Calculated properties

Within HSE06 hybrid DFT, Al5As6In(0 1 0) surface in Cm (film 18.3 angstroms in thickness) is found to have an E_vac − E_VBM of 5.69 eV.
AgAs2CuS2(1 0 0) surface in Pmn21 (film 7.8 angstroms in thickness) was studied in GGA-PBE, where its E_vac − E_VBM equals 5.07 eV.
Sb4SeTe5(0 1 0) surface in Cm (film 4.2 angstroms in thickness) was studied in PBE+D3(BJ), where its E_vac − E_VBM equals 4.85 eV.
Within PBE+D3(BJ), a 2D sheet of S2Si in P42/nmc (1-layer-thick film) is found to have an E_vac − E_VBM of 5.51 eV.
Within optB86b-vdW, a sheet of Mo3Se5Te in Cm (1 layer) (remark: doubtful) is found to have an E_vac − E_VBM of 5.27 eV.
MgN2Sn(11-20) surface in P3m1 (film 6.9 angstroms in thickness) was studied in vdW-DF2, where its E_vac − E_VBM equals 5.37 eV.
The (001) surface of rutile SnO2 in P42/mnm (8.0 Å film) was studied in SCAN, where its E_vac − E_VBM equals 6.82 eV. Experimentally, SnO2 (rutile, P42/mnm) has an ionisation energy of 8.5 eV.
Within GGA-PBEsol, a 2D sheet of S2Sc2Se is found to have an E_vac − E_VBM of 6.45 eV.
Within GGA-PBE, the (11-20) surface of SrZn2AsSb in P3m1 (8.7 Å film) is found to have an E_vac − E_VBM of 3.82 eV.
A sheet of brucite H2MgO2 in P-3m1 (2 layers) was studied in vdW-DF-cx, where its E_vac − E_VBM equals 4.48 eV.
A 2D sheet of Mo4SSe3Te4 was studied in DFT-LDA (remark: doubtful), where its E_vac − E_VBM equals 5.90 eV.
Within optB86b-vdW, Mg2S3Sn(0 1 0) surface in Immm (film 5.5 angstroms in thickness) is found to have an E_vac − E_VBM of 4.99 eV.
AsGaInSb(11-20) surface in R3m (film 8.6 angstroms in thickness) was studied in GGA-PBEsol, where its E_vac − E_VBM equals 4.76 eV.
Within r2SCAN meta-GGA, the (11-20) surface of GeSb2Se4 in R-3m (7.7 Å film) is found to have an E_vac − E_VBM of 4.94 eV.
S2ScTl(11-20) surface in P63/mmc (film 3.7 angstroms in thickness) was studied in r2SCAN meta-GGA, where its E_vac − E_VBM equals 6.03 eV.
chalcopyrite CuGaSe2(1 1 0) surface (film 4.0 angstroms in thickness) was studied in GGA-PBE, where its E_vac − E_VBM equals 5.57 eV.